Simulation summary

[DFT (PBE)] HfTiO4 (P-4m2) (remark: doubtful: it includes the strain energy of another functional's geometry): formation energy = -3.20 eV per atom [lab value: HfTiO4 (orthorhombic alpha-PbO2 type, disordered, Pbcn): formation enthalpy = -2034 kJ/mol (powder, 298 K, oxide-melt solution calorimetry with tabulated oxide enthalpies)]
[PET-MAD-S 1.6 (machine-learned potential)] ordered Ta0.5Nb0.5P (P-6, hexagonal): formation energy = -0.42 eV per atom